Calculated properties

GGA-PBEsol run on Sc3PdAg2 (P4/mmm) finished: lowest Γ-point phonon frequency excluding acoustic modes (imaginary reported as negative) = 75.57 cm⁻¹
AM05+U run on Ba2PoMnO6 (Fm-3m) (remark: not the ground state) finished: maximum atom-resolved spin moment = 3.193 Bohr magnetons
HSE06 run on (100) Ag2CuSnSe4 surface (I-4), 5.9 Å slab (remark: doubtful: it includes the strain energy of another functional's geometry) finished: surface energy = 0.36 J m⁻²
GGA-PBEsol run on W5Si3 (C2/c), hafnium-on-tungsten substitution (Hf_W) (15-fold site), 1/20 substitution finished: energy of substitution = -1.20 eV
r²SCAN run on CdCN2 (R-3m), iron-on-cadmium substitution (Fe_Cd), 1/13 substitution finished: lattice constant a = 3.522 Å, c lattice constant = 14.52 Å, average nearest-neighbor distance at the 6-coordinate dopant site = 2.208 Å, lattice volume change on a per-atom basis = -1.610 %
HSE12s run on Fe3B (Pnma), (010) surface, 16.3 Å film finished: N(E) within ~0.2 eV of EF = 0.235 states/eV per atom, spin polarization near EF = 3.30 %, maximum atom-resolved spin moment = 3.166 Bohr magnetons
r²SCAN run on PbHfO3 (R3c) finished: lattice constant a = 5.842 Å, c lattice constant = 14.46 Å
r²SCAN run on La2Au3 (I4/mmm), indium-on-gold substitution (In_Au) (next to 6 Au and 8 La), 1/15 substitution finished: lattice constant a = 3.889 Å, c lattice constant = 16.87 Å, average nearest-neighbor distance at the 14-coordinate dopant site = 3.495 Å, lattice volume change on a per-atom basis = 1.415 %
PET-MAD-S 1.6 (machine-learned potential) run on BaMg2AgZn (I4mm) finished: ΔHf = -0.21 eV atom⁻¹
GGA-PBEsol run on La3PSe2 (P-3m1), neutral selenium vacancy defect (Vac_Se), periodic cell with 24 atoms finished: N(E) within ~0.4 eV of EF = 0.566 states/eV per atom
r²SCAN+rVV10 run on HfCoSi2 (Cmcm) finished: ΔHf = -0.62 eV atom⁻¹
AM05 run on BaYPt2P2 (P-3m1) finished: N(E) within ~0.4 eV of EF = 0.358 states/eV per atom
HSE06 run on Y8PtSe3S4 (R-3m), neutral antisite selenium on the sulfur sublattice (Se_S) (site 1 of 2), periodic cell with 64 atoms finished: N(E) within ~0.4 eV of EF = 0.391 states/eV per atom
SevenNet-l3i5 (machine-learned potential) run on CaIr2In7 (I4/mmm), neutral indium vacancy defect (Vac_In) (12-fold site), 30-atom simulation cell, with respect to the elemental phases finished: formation enthalpy = 0.58 eV
LDA run on RuPd5Pt3 (Imm2) (remark: doubtful: it includes the strain energy of another functional's geometry) finished: ΔE_mix vs. I4/mmm RuPt8 and I4/mmm RuPd8 = -34.32 meV/atom
r²SCAN run on ScRhAu2 (I4/mmm), Zr substituting for Sc, 1 in 9 finished: N(E) within ~0.4 eV of EF = 0.381 states/eV per atom
GGA-PBEsol run on In6Ga (C2/m) finished: N(E) within ~0.4 eV of EF = 0.464 states/eV per atom
r²SCAN+rVV10 run on Pt2SSe2Te (P21), free-standing 2D crystal, N = 4 layers finished: direction-averaged hole mass mh (harmonic mean) = 0.809 m_0
HSE06 run on Li2BaSrBi2 (P-3m1), (11-20) surface, 9.9 Å film finished: average nearest-neighbor distance = 3.006 Å, separation of the film's two opposite outermost atomic planes = 7.686 Å, shortest interatomic distance = 2.773 Å
HSE06 run on Cr2ZrS4, (001)-oriented film, thickness t ≈ 11 Å (ordered-cell indices) finished: theoretical E_gap = 0.00 eV
r²SCAN+SOC run on (100) 3C-SrIrO3 surface, 11.2 Å slab (remark: doubtful: the cells may differ in a second way, such as a distortion that only some of them made, so their differences needn't come from the stated change) finished: work function φ = 5.18 eV [measured: SrIrO3 (orthorhombic perovskite, Pnma): work function = 5.3 eV (film, XPS secondary electron cut-off)]
r²SCAN+D4 run on Na3TeF (Pm-3m), iodine-on-tellurium substitution (I_Te), 1/8 substitution (remark: doubtful: it includes the strain energy of another functional's geometry) finished: energy of substitution = 1.60 eV
HSE06 run on Au3TaSeS3 (R3m) finished: Debye temperature ΘD from the average sound velocity = 176.3 K
GGA-PBEsol run on Ru2NiCu5 (P3m1), (11-20) surface, 5.1 Å film finished: N(E) within ~0.2 eV of EF = 1.023 states/eV per atom
HISS run on FeCo3Ga2 (P4/mmm), (101) surface, 10.8 Å film finished: work function φ = 4.17 eV
GGA-PBEsol run on Cd3Hg2Se2Te3 (Cm) finished: ΔHf = -0.32 eV atom⁻¹
r²SCAN run on Ti2Pd2Sn (R-3m) finished: lattice constant a = 4.493 Å, c lattice constant = 14.28 Å, D_calc = 8.531 g cm⁻³, average nearest-neighbor distance = 2.727 Å, shortest interatomic distance = 2.713 Å
r²SCAN+SOC run on (10-10) YbCdSn surface (P-62m), 19.4 Å slab (remark: doubtful: it includes the strain energy of another functional's geometry) finished: surface energy = 0.90 J m⁻²
PBEsol+D3 run on Li2TlGaSe4 (I-4), neutral antisite gallium on the thallium sublattice (Ga_Tl), 64-atom simulation cell, with respect to the elemental phases (remark: doubtful: it includes the strain energy of another functional's geometry) finished: formation enthalpy = -0.91 eV
r²SCAN run on Mg4MnPd5 (P4/mmm) (remark: not the ground state) finished: spin polarization near EF = -5.82 %, maximum atom-resolved spin moment = 4.248 Bohr magnetons
GGA-PBEsol run on Sc6Au5Ag (Cmmm) finished: Debye temperature ΘD from the average sound velocity = 241.1 K
MACE-MPA-0 (machine-learned potential) run on VGa2 (Fddd) finished: ΔHf = -0.13 eV atom⁻¹